{"compound": "cubic CoAl", "space_group": "#221", "system": "using the RuAl cell parameters", "method": "r2SCAN", "magnetic moment per atom [μB per atom]": 0.21}
{"compound": "orthorhombic FeNi₂", "space_group": "#69", "method": "PBEsol", "magnetic moment per atom [μB per atom]": 1.26, "expt.": "FeNi2 (alloy, Fm-3m): saturation moment per atom = 1.444 μB (2 K, SQUID)"}
{"compound": "rhombohedral Ru₂CoNi", "space_group": "#166", "system": "(112̄0) in-plane biaxial strain of -2.4%", "method": "PBEsol", "magnetic moment per atom [μB per atom]": 0.21}
{"compound": "bcc Fe", "space_group": "Im-3m", "method": "LDA", "magnetic moment per atom [μB per atom]": 2.03, "expt.": "saturation moment per atom = 2.22 μB (magnetization)"}